{"compound": "orthorhombic Ga6AsSb5", "space_group": "Pmm2", "system": "In-for-Ga substitution (In(Ga)) (site 1 of 4), substitution level 1/12", "method": "PBEsol", "lattice parameter a [Å]": 4.295, "lattice constant b [Å]": 12.93, "c lattice constant [Å]": 6.057, "average distance from the impurity site to the 4 nearest atoms [Å]": 2.778, "volumetric strain based on volume per atom [%]": 1.709}
{"compound": "orthorhombic ZrRuNiSi2", "space_group": "F222", "method": "PBE", "lattice parameter a [Å]": 5.424, "lattice constant b [Å]": 5.429, "c lattice constant [Å]": 9.986, "ρ [g cm⁻³]": 6.939, "nearest-neighbor distance averaged over all atoms [Å]": 2.456, "average distance d_avg from Ru to the 4 nearest atoms [Å]": 2.331}
{"compound": "cubic Laves phase CaPt2", "system": "Sc-for-Ca substitution (Sc(Ca)), substitution level 1/8", "method": "PBE", "lattice parameter a [Å]": 7.686, "average distance from the impurity site to the 16 nearest atoms [Å]": 3.189, "volumetric strain based on volume per atom [%]": -0.934}
{"compound": "rhombohedral K3SbSe4", "space_group": "R3c", "system": "As-for-Sb substitution (As(Sb)), substitution level 1/4", "method": "PBE", "lattice parameter a [Å]": 11.73, "c lattice constant [Å]": 13.57, "average distance from the impurity site to the 4 nearest atoms [Å]": 2.369, "volumetric strain based on volume per atom [%]": -0.745}
{"compound": "cubic Ir4In5Ga3", "space_group": "P-43m", "method": "r²SCAN", "lattice parameter a [Å]": 6.193}
{"compound": "BaSr2Ti3O9", "space_group": "P-3m1", "system": "Sc substituting for Ti (site 2 of 2), 1 in 6", "method": "PBEsol", "lattice parameter a [Å]": 5.591, "c lattice constant [Å]": 6.839, "average distance from the impurity site to the 6 nearest atoms [Å]": 2.055, "volumetric strain based on volume per atom [%]": 2.589}
{"compound": "MgO", "space_group": "F-43m", "method": "PBE", "lattice parameter a [Å]": 4.607, "ρ [g cm⁻³]": 2.737, "nearest-neighbor distance averaged over all atoms [Å]": 1.995, "min. internuclear distance [Å]": 1.995, "measured": "MgO (periclase, Fm-3m): density = 3.6 g/cm³ (298 K)"}
{"compound": "orthorhombic PtGe2", "space_group": "Pnnm", "method": "PBEsol", "lattice parameter a [Å]": 5.774, "lattice constant b [Å]": 6.208, "c lattice constant [Å]": 2.918, "measured": "a = 5.779, b = 6.197, c = 2.914 Å (diffraction, on the paper's own axes)"}